CsVS3 (C222_1) | DFT-PBEsol | G_VRH: 13.16 GPa | Hill-averaged Young's modulus: 33.08 GPa | polycrystalline Poisson's ratio ν (Hill average): 0.257 | longitudinal sound velocity vl (polycrystalline): 3.272 km s⁻¹ | vt (polycrystal): 1.871 km s⁻¹ | Debye temperature from elastic wave velocities: 212.4 K
calcium molybdate (P2_1/c) | DFT-PBEsol | average volume per atom: 33 Å³/atom; vs experimental value: CaMoO4 (I41/a): volume 12.99 Å³/atom (298 K, diffraction)
NaDyS2 (R-3m) | DFT-PBEsol | min. optical phonon freq. at Γ (imag. as negative): 121.8 cm-1
SnSiGe3 (C2/m) | DFT-r2SCAN | calculated energy band gap: 0.2 eV
TaPtAl (F-43m), under uniaxial strain of -2.4% in the [110] direction | DFT-PBEsol | average volume per atom: 18 Å³/atom
YCuSnSeS2 (Cc) | SevenNet-l3i5 (machine-learned potential) | vt (polycrystal): 1.901 km s⁻¹ | Debye temperature from elastic wave velocities: 222.8 K
TaCrC (P3m1) | rMS-RPBEl | DOS within ~0.2 eV of EF: 0.432 states/eV per atom | average vF: 3.944 10⁵ m/s
NbPt (P4/mmm) | DFT-PBEsol | Debye temperature from elastic wave velocities: 384.4 K
MgAg2Zn3 (P6/mmm) | OFR2 | DOS within ~0.2 eV of EF: 0.295 states/eV per atom
Cs2LiTlCl6 (Fm-3m), (001) biaxial strain, ε = +1% | DFT-HSE06 | calculated minimum direct energy gap: 2.826 eV
Cs2YbCl4 (I4/mmm) | N12 | min. optical phonon freq. at Γ (imag. as negative): -55.83 cm-1
EuFeGe3 (I4mm) | DFT-PBEsol | net magnetization: 1.3 μB/atom